[DFT-PBEsol] Cu, +1% axial strain in the [111] direction: resistivity ρ at 300 K = 1.7 μΩ-cm [lab value: unstrained Cu (fcc, Fm-3m): resistivity = 1.67 μΩ cm (293 K)]
[PBE0] CsCl-type CsBr (Pm-3m, No. 221), at a pressure of 8 GPa: computed direct gap E_g,dir = 6.041 eV [lab value: CsBr (Pm-3m) at ambient pressure: band gap = 7.3 eV]